compound	symmetry	case	method	remark	result	experiment
monoclinic Ni3In2Sb2	C2/m	(001) facet, 5.0 Å thick layer	DFT-PBEsol	-	work function 4.29 eV	-
hexagonal HfTiSbP	P63mc	-	DFT-PBEsol	-	density of states within about 0.4 eV of the Fermi level 0.369 states/eV per atom	-
ScHf3	-	(0001)-oriented film, ~10 Å thick	DFT-PBE	-	lattice constant a 6.447 Å; mean distance to the nearest neighbour 2.998 Å; height between the outermost atoms 7.715 Å	-
MnO	-	(001) film, about 11 Å thick, with Fe for the outermost Mn	PW91	-	net moment 2.12 μB/atom	-
In2GaSb2As	Imm2	(010) surface, 13.3 Å film	r²SCAN+D4	-	calculated smallest direct gap 0.283 eV	-
trigonal Hf2SSe3	P3m1	-	DFT (LDA)	-	calculated gap between filled and empty levels 0.191 eV	-
rhombohedral ScAgS2	R3m	-	RPBE	-	calculated smallest direct gap 1.985 eV	-
orthorhombic AlInGaPSb2	C2221	(110) facet, 5.7 Å thick layer	DFT-PBEsol	-	mean distance to the nearest neighbour 2.557 Å; distance between the film's outermost nuclei 4.671 Å; shortest distance between two atoms 2.377 Å	-
hexagonal PbSiC2	P63mc	(11-20) facet, 8.5 Å thick layer	DFT-PBE	-	mean distance to the nearest neighbour 1.951 Å; distance between the film's outermost nuclei 8.022 Å; shortest distance between two atoms 1.772 Å	-
orthorhombic Mg12Co5Ni	C222	-	DFT-PBEsol	-	energy of formation 0.04 eV/atom	-
orthorhombic lithium chromate	Cmcm	neutral Li interstitial (Li_i), supercell size: 28 atoms	LDA+U	-	net spin moment of the cell 1.001 μB; largest spin moment on one atom 0.682 μB	-
lithium iodide	-	(110)-oriented film, thickness of about 10 Å, with substitution of the outermost Li by Na	DFT (LDA)	-	ionization energy 5.28 eV	-
rhombohedral GaAlSb2	R3m	Zn replacing Ga (Zn_Ga), 1/7 substitution	DFT (LDA)	-	lattice constant a 4.296 Å; lattice constant c 21.14 Å; mean distance from the doped site to its 4 nearest neighbours 2.589 Å; change in volume per atom -0.418 %	-
tetragonal Zr2TaC2N	I4/mmm	Ti replacing Zr (Ti_Zr), 1/10 substitution	DFT-r2SCAN	-	substitution energy 0.17 eV	-
orthorhombic HfMoSi	Pnma	(010) facet, 6.9 Å thick layer	DFT-PBE	doubtful: it includes the strain energy of another functional's geometry	surface energy 2.57 J/m2	-
tetragonal Ga3Te4	I41/amd	Al replacing Ga (Al_Ga) (6-fold site), 1/12 substitution	DFT-PBE	-	substitution energy -0.52 eV	-
rhombohedral LiCd	R-3m	In replacing Cd (In_Cd), x_In = 12.5%	DFT-PBEsol	-	lattice constant a 3.028 Å; lattice constant c 14.36 Å; mean distance from the doped site to its 12 nearest neighbours 3.000 Å; change in volume per atom 1.788 %	-
rutile-type silica	-	(100) facet, 4.2 Å thick layer	HSE06@PBE	-	calculated smallest direct gap 6.534 eV	bulk SiO2 (P42/mnm): optical gap 8.75 eV (single crystal, 290 K, optical absorption threshold)
trigonal Sn2Si4C3Ge3	P3m1	neutral Si vacancy (V_Si) (site 2 of 4), pure-element reservoirs, 36-atom supercell	PET-OMat-S (machine-learned potential)	-	defect formation energy 1.92 eV	-
tetragonal dinickel boride	I4/mcm	-	DFT-r2SCAN	-	lattice constant a 4.927 Å; lattice constant c 4.214 Å; density 8.323 g/cm³; mean distance to the nearest neighbour 2.111 Å; shortest distance between two atoms 2.107 Å	a = 4.991, c = 4.247 Å (diffraction), density 7.9 g/cm³ (CuAl2 type)
trigonal CdHgS2	P3m1	(11-20) facet, 4.2 Å thick layer	DFT-PBE	-	surface energy 0.18 J/m2	-
orthorhombic PdSeS	Pca21	(100) facet, 11.6 Å thick layer	DFT-r2SCAN	-	work function 4.71 eV	-
hexagonal Zr2VRe3	P63/mmc	-	DFT-PBE	-	calculated band gap 0.00 eV	-
rhombohedral Sn3S5Se	R3	two-dimensional crystal, 1L	HSE06@PBE	doubtful	electron affinity 5.03 eV	-
B2 ScAl	Pm-3m	(110) facet, 11.8 Å thick layer	DFT-PBEsol	-	density of states within about 0.2 eV of the Fermi level 0.593 states/eV per atom	-
WSSe	-	Sb replacing S (Sb_S) in a sheet, 1/12 substitution	DFT-PBE	-	lattice constant a 3.260 Å; height between the outermost atoms 3.802 Å; mean distance from the doped site to its 3 nearest neighbours 2.806 Å; change in area per atom 0.430 %	-
trigonal Mn2SSe	P3m1	(11-20) facet, 8.0 Å thick layer	DFT-PBEsol	not the ground state	surface energy 0.46 J/m2	-
6R-tantalum disulfide	R3m	-	PBE+D3(BJ)	-	lattice constant a 3.316 Å; lattice constant c 34.84 Å; density 7.360 g/cm³; mean distance to the nearest neighbour 2.464 Å; mean spacing of the layers 5.807 Å	a = 3.335, c = 35.85 Å (hR6, hexagonal cell); TaS2 (hexagonal, P63/mmc): density 6.86 g/cm³
monoclinic Ru2GeSi	P21	-	DFT-PBE	doubtful: it includes the strain energy of another functional's geometry	energy of formation -0.38 eV/atom	-
orthorhombic PtCuSn2	Pnnm	(010) facet, 14.1 Å thick layer	DFT (LDA)	-	work function 4.61 eV	-
delta′-niobium nitride	-	(11-20) facet, 7.4 Å thick layer	DFT-PBE	-	work function 3.61 eV	NbN (phase not stated): work function 3.92 eV
orthorhombic CuAgO	Cmme	-	PBEsol0	-	calculated band gap 2.21 eV	-